Simulation summary

Compound; Space group; System; Theory; Remark; Result; experiment
orthorhombic ClNaO4; -; -; PBE; doubtful; length of lattice vector c 7.207 Å; a = 7.085, b = 6.526, c = 7.048 Å (diffraction, on the paper's own axes)
cubic palladium diselenide (PdSe2); Pa-3; antimony atom occupying a selenium lattice site, 1-in-16 replacement; PBE; -; DOS within ~0.4 eV of EF 0.559 states/eV per atom; -